LiRbSe (P4/nmm), -1.2% uniaxial strain along [100]
functional: PBEsol
lowest zone-centre optic mode frequency (negative when imaginary): 68.37 cm⁻¹
average high-frequency dielectric constant: 4.220
direction-averaged n(0): 2.054

Zr4TaN4 (I4/m), +2% biaxial strain in the (001) plane
functional: vdW-DF-cx
average DOS within approximately ±0.2 eV of the Fermi level: 0.369 states/eV per atom

rhombohedral double perovskite TaBiBa2O6
functional: revM11
calculated band-gap energy: 8.74 eV
experiment: TaBiBa2O6 (R-3): band gap = 3.2 eV (film, 40 nm, optical absorption)

Sn2Co (I4/mcm), +1.6% biaxial strain in the (100) plane
functional: PBEsol
average DOS within approximately ±0.2 eV of the Fermi level: 0.525 states/eV per atom
E_strain: 6.853 meV atom⁻¹
mean in-plane stress σ_∥ (positive = tensile): 3.690 GPa